Simulation summary

Ta4W3Pd [Pmmm] by DFT-r2SCAN => computed band gap 0.00 eV
C7H7CeN2O8 [P-1, #2] by DFT-HSE06 => computed band gap 2.23 eV
C10H14ClNO3 [P21, #4] by DFT-HSE06 => computed band gap 4.72 eV
LiNp2O8V [Cmmm, #65] by DFT-HSE06 => computed band gap 0.94 eV
Gd4Sb3 [I-43d] by r2SCAN+rVV10 => computed band gap 0.00 eV [observed: band gap = 0 eV (anti-Th3P4 type (anti D7_3), metallic, no gap)]
MoN6Zr5 [C2/m, #12] by DFT-r2SCAN => computed band gap 0.00 eV
C15H15BrN4 [P21/m] by DFT-HSE06 => computed band gap 3.83 eV
CO3Rb [C2/c, #15] by DFT-r2SCAN => computed band gap 5.19 eV
CeMnO4Rb [Imma, #74] by DFT-HSE06 => computed band gap 2.27 eV
ordered Cd0.5Zn0.5O [P3m1, #156] by DFT-HSE06 => computed band gap 1.49 eV
copper manganese arsenide (MnCuAs) [Pnma, #62] by DFT-HSE06 => computed band gap 0.37 eV
At6CeNaRb2 [Fm-3m, #225] by r2SCAN+rVV10 => computed band gap 1.11 eV
F12K6Tl [R-3, #148] by DFT-r2SCAN => computed band gap 1.46 eV
AlBi2Hf3Zr3 [P-62m, #189] by DFT-r2SCAN => computed band gap 0.00 eV
CoLa2O12Sr2W2 [R-3m, #166] by GW (G₀W₀@r2SCAN) => computed band gap 1.90 eV
C17H12ClN3O5 [P-1] by DFT-HSE06 => computed band gap 2.93 eV
F7RbVZr [Cmcm, #63] by DFT-HSE06 => computed band gap 3.41 eV
Ag4GeTe4 [Cmcm] by DFT-HSE06 => computed band gap 0.00 eV
Ca3HfO9Si2 [P21/c, #14] by DFT-HSE06 => computed band gap 6.44 eV
Sc3CNS [P-3m1] by DFT-HSE06 => computed band gap 0.00 eV
CuF8SrZn2 [Cmmm, #65] by DFT-r2SCAN => computed band gap 1.14 eV
orpiment (arsenic(III) sulfide) by GW (G₀W₀@r2SCAN) => computed band gap 2.99 eV [observed: band gap = 2.7 eV (monoclinic alpha (orpiment), optical absorption)]
CuSc5Se8 [F-43m, #216] by DFT-HSE06 => computed band gap 1.86 eV
Cu2Mn3O24P6Sn [P1, #1] by r2SCAN+U => computed band gap 0.39 eV